Simulation summary

1. C3 N3 Ti8 V2 (space group P3m1): DFT-PBE volume 11.5 Å³/atom
2. C1 Hf2 N2 Zr1 (space group Imm2): DFT-PBE volume 12.1 Å³/atom
3. zinc-blende AlSb: DFT (LDA) volume 28.8 Å³/atom; vs observed: volume 28.86 Å³/atom (diffraction)
4. pyrite-type ZnSe2 (space group Pa-3): DFT-PBE volume 21.4 Å³/atom
5. cubic GeTe: PET-MAD-S 1.6 (machine-learned potential) volume 26.6 Å³/atom; vs observed: volume 26.81 Å³/atom (diffraction)
6. C1 Fe1 Ni2 (space group Cc): PET-OMat-S (machine-learned potential) volume 9.9 Å³/atom
7. Al3 Mg5 (space group Amm2): DFT-PBE volume 20.1 Å³/atom
8. Ge1 Sn1 (space group C2/m): PET-OMat-S (machine-learned potential) volume 23.9 Å³/atom